formula	symmetry	system	experiment	method	remark	result
Sn₂Ni₂BaO₇	I4/mmm, no. 139	-	-	hybrid DFT (HSE06)	not the ground state	calculated maximum bandgap in the neighbourhood of the Fermi energy 2.419 eV; calculated highest occupied to lowest unoccupied eigenvalue gap 2.419 eV; largest atomic spin magnetic moment 1.754 μ_B
MgZn2Se2Te	Imm2	Ag substituting for Mg, 1 in 5	-	DD-RSH-CAM	-	calculated maximum bandgap in the neighbourhood of the Fermi energy 1.279 eV; calculated highest occupied to lowest unoccupied eigenvalue gap 0.928 eV; net magnetic moment of the simulation cell (spin only) 1 μ_B; largest atomic spin magnetic moment 0.232 μ_B
Ga₈TeSe₄S₃	P3m1, no. 156	Sn-for-Ga substitution (Sn(Ga)) (site 1 of 8), 1 of 24 replaced	-	DD-r²SCANH	doubtful	calculated maximum bandgap in the neighbourhood of the Fermi energy 0.769 eV; calculated highest occupied to lowest unoccupied eigenvalue gap 0.769 eV; net magnetic moment of the simulation cell (spin only) 1 μ_B; largest atomic spin magnetic moment 0.189 μ_B
bixbyite In2O3	Ia-3	Bi substituting for In (site 1 of 2), 1 in 16	undoped In2O3 (bixbyite, Ia-3): band gap = 2.9 eV	hybrid DFT (HSE06)	-	calculated maximum bandgap in the neighbourhood of the Fermi energy 2.046 eV; calculated highest occupied to lowest unoccupied eigenvalue gap 2.046 eV
Ti₂CuO₅	C2/c, no. 15	neutral O vacancy (V(O)) (3-fold site), 32-atom supercell	-	hybrid DFT (HSE06)	doubtful: the result may owe much to the strain of another method's geometry	calculated maximum bandgap in the neighbourhood of the Fermi energy 0.825 eV; calculated highest occupied to lowest unoccupied eigenvalue gap 0.825 eV
VPb₂O₂F₅	P1̄, no. 2	Sr-for-Pb substitution (Sr(Pb)) (site 1 of 2), 1 of 8 replaced	-	DFT (r2SCAN)	-	calculated maximum bandgap in the neighbourhood of the Fermi energy 2.889 eV; calculated highest occupied to lowest unoccupied eigenvalue gap 2.889 eV
Nb₂O₅	C2/m, no. 12	Ca-for-Nb substitution (Ca(Nb)), 1 of 8 replaced	undoped Nb2O5 (phase not stated): band gap = 3.4 eV (approximate)	WC	doubtful	calculated maximum bandgap in the neighbourhood of the Fermi energy 1.603 eV
Sn2TiO4	P42/mbc	Mg substituting for Sn, 1 in 8	Sn2TiO4 (P42/mbc): optical gap = 1.5 eV (roughly, the onset of the photovoltage, at an unstated temperature, by surface photovoltage spectroscopy, on a powder)	PBEsol+U	-	calculated maximum bandgap in the neighbourhood of the Fermi energy 1.355 eV; calculated highest occupied to lowest unoccupied eigenvalue gap 1.355 eV
K3WO3F3	R3, rhombohedral	rubidium dopant on a potassium site (site 2 of 3), 1 in 12	undoped K3WO3F3 (monoclinic, Cm): band gap = 4.3 eV (298 K, minimum energy of interband transitions)	r²SCAN0	-	calculated maximum bandgap in the neighbourhood of the Fermi energy 7.190 eV; calculated highest occupied to lowest unoccupied eigenvalue gap 7.190 eV
Y₃SbO₇	Cmcm, no. 63	Sn-for-Sb substitution (Sn(Sb)), 1 of 4 replaced	-	DFT (r2SCAN)	-	calculated maximum bandgap in the neighbourhood of the Fermi energy 4.045 eV; calculated highest occupied to lowest unoccupied eigenvalue gap 0.000 eV
Al₅NAs₄	Cm, no. 8	-	-	PBE0-1/3	-	calculated maximum bandgap in the neighbourhood of the Fermi energy 2.566 eV; calculated highest occupied to lowest unoccupied eigenvalue gap 2.566 eV
TlGeSbBr6	P312	neutral H interstitial, 27-atom cell	-	hybrid DFT (HSE06)	-	calculated maximum bandgap in the neighbourhood of the Fermi energy 2.521 eV; calculated highest occupied to lowest unoccupied eigenvalue gap 2.521 eV; net magnetic moment of the simulation cell (spin only) 1 μ_B; largest atomic spin magnetic moment 0.374 μ_B
ilmenite-type SnZnO₃	-	Te-for-Zn substitution (Te(Zn)), 1 of 8 replaced	undoped SnZnO3 (R-3): optical gap = 3.7 eV (at an unstated temperature, by optical absorption)	r²SCANh	-	calculated maximum bandgap in the neighbourhood of the Fermi energy 1.919 eV; calculated highest occupied to lowest unoccupied eigenvalue gap 1.919 eV
1T-TiS₂	P3̄m1, no. 164	-	band gap = 0.3 eV (CdI2 type, single crystal)	GW (G₀W₀@HSE06)	-	calculated maximum bandgap in the neighbourhood of the Fermi energy 0.781 eV; calculated highest occupied to lowest unoccupied eigenvalue gap 0.781 eV
Al₃GaIn₂N₆	R3, no. 146	neutral In vacancy (V(In)) (site 1 of 2), 48-atom supercell	-	evGW@r²SCAN	doubtful	calculated maximum bandgap in the neighbourhood of the Fermi energy 1.557 eV
stannite CdCu₂GeSe₄	I4̄2m, no. 121	-	band gap = 1.29 eV (α, stannite type)	TPSSh	doubtful	calculated maximum bandgap in the neighbourhood of the Fermi energy 0.542 eV
HfAg₂Cs₂Se₄	C222, no. 21	neutral Cs vacancy (V(Cs)), 36-atom supercell	-	r²SCAN-L	-	calculated maximum bandgap in the neighbourhood of the Fermi energy 2.161 eV; calculated highest occupied to lowest unoccupied eigenvalue gap 0.000 eV
beta-ZnC₂O₄	-	-	-	HSE06+D3(BJ)	-	calculated maximum bandgap in the neighbourhood of the Fermi energy 5.158 eV; calculated highest occupied to lowest unoccupied eigenvalue gap 5.158 eV
Ca3SiO5	P63mc	neutral Si vacancy, 36-atom cell	-	hybrid DFT (HSE06)	-	calculated maximum bandgap in the neighbourhood of the Fermi energy 1.888 eV; calculated highest occupied to lowest unoccupied eigenvalue gap 1.561 eV; largest atomic spin magnetic moment 0.790 μ_B
α-Ge₃N₄	-	Re-for-Ge substitution (Re(Ge)) (site 2 of 2), 1 of 12 replaced	-	DD-RSH-CAM	-	calculated maximum bandgap in the neighbourhood of the Fermi energy 2.451 eV; calculated highest occupied to lowest unoccupied eigenvalue gap 2.451 eV; net magnetic moment of the simulation cell (spin only) 1 μ_B; largest atomic spin magnetic moment 0.844 μ_B
Cu₂MgSiS₂Se₂	C2, no. 5	As-for-S substitution (As(S)), 1 of 8 replaced	-	hybrid DFT (HSE06)	-	calculated maximum bandgap in the neighbourhood of the Fermi energy 1.764 eV; calculated highest occupied to lowest unoccupied eigenvalue gap 0.000 eV
ordered Ge₀.₇Si₀.₃	Cm, no. 8	P-for-Si substitution (P(Si)) (site 1 of 3), 1 of 9 replaced	-	mBJ	-	calculated maximum bandgap in the neighbourhood of the Fermi energy 0.948 eV; calculated highest occupied to lowest unoccupied eigenvalue gap 0.000 eV
trigonal Se	P3₁21, no. 152	substitutional Mn atom (Mn(Se)), 11.1% Mn-doped	undoped Se (grey (trigonal), P3121): band gap = 1.8 eV	evGW0@r²SCAN	doubtful	calculated maximum bandgap in the neighbourhood of the Fermi energy 0.664 eV; calculated highest occupied to lowest unoccupied eigenvalue gap 0.664 eV
ordered GaP₀.₂Sb₀.₈	I4̄, no. 82	neutral antisite Sb on the P sublattice (Sb(P)), 40-atom supercell	-	HSE12s	-	calculated maximum bandgap in the neighbourhood of the Fermi energy 1.206 eV; calculated highest occupied to lowest unoccupied eigenvalue gap 1.206 eV
In₆P₂AsSb₃	Pmm2, no. 25	neutral In vacancy (V(In)) (site 2 of 6), 24-atom supercell	-	hybrid DFT (HSE06)	-	calculated maximum bandgap in the neighbourhood of the Fermi energy 0.337 eV; calculated highest occupied to lowest unoccupied eigenvalue gap 0.000 eV
Ga₂B₃N₅	Cm, no. 8	Sn-for-Ga substitution (Sn(Ga)) (site 1 of 2), 1 of 6 replaced	-	hybrid DFT (HSE06)	-	calculated maximum bandgap in the neighbourhood of the Fermi energy 3.052 eV; calculated highest occupied to lowest unoccupied eigenvalue gap 0.000 eV
TlHgRbCl₆	P312, no. 149	-	-	DFT (LDA)	-	calculated maximum bandgap in the neighbourhood of the Fermi energy 1.891 eV; calculated highest occupied to lowest unoccupied eigenvalue gap 1.891 eV
Mg5ZnO6	Pmmm	N substituting for O (site 3 of 4), 1 in 24	-	hybrid DFT (HSE06)	-	calculated maximum bandgap in the neighbourhood of the Fermi energy 3.112 eV; calculated highest occupied to lowest unoccupied eigenvalue gap 1.832 eV; net magnetic moment of the simulation cell (spin only) 1 μ_B; largest atomic spin magnetic moment 0.411 μ_B
8H-CdI₂	P3m1, no. 156	Se-for-I substitution (Se(I)) (site 2 of 8), 1 of 24 replaced	CdI2 (P63mc): band gap = 3.2 eV (an indirect gap, at an unstated temperature, by optical absorption, on a single crystal)	HSE06+D3(BJ)	-	calculated maximum bandgap in the neighbourhood of the Fermi energy 1.918 eV; calculated highest occupied to lowest unoccupied eigenvalue gap 1.018 eV; net magnetic moment of the simulation cell (spin only) 1 μ_B; largest atomic spin magnetic moment 0.584 μ_B
Sr3Ga3Ge2TaO14	P321	-	-	M05-2X	-	calculated maximum bandgap in the neighbourhood of the Fermi energy 8.831 eV; calculated highest occupied to lowest unoccupied eigenvalue gap 8.831 eV
CdLiPSe₄	I4̄, no. 82	Mg-for-Li substitution (Mg(Li)), 1 of 5 replaced	-	hybrid DFT (HSE06)	-	calculated maximum bandgap in the neighbourhood of the Fermi energy 2.530 eV; calculated highest occupied to lowest unoccupied eigenvalue gap 0.000 eV
Ta₂MgO₆	P4₂/mnm, no. 136	-	band gap = 4.28 eV (absorption edge in optical transmission)	hybrid DFT (HSE06)	-	calculated maximum bandgap in the neighbourhood of the Fermi energy 4.375 eV; calculated highest occupied to lowest unoccupied eigenvalue gap 4.375 eV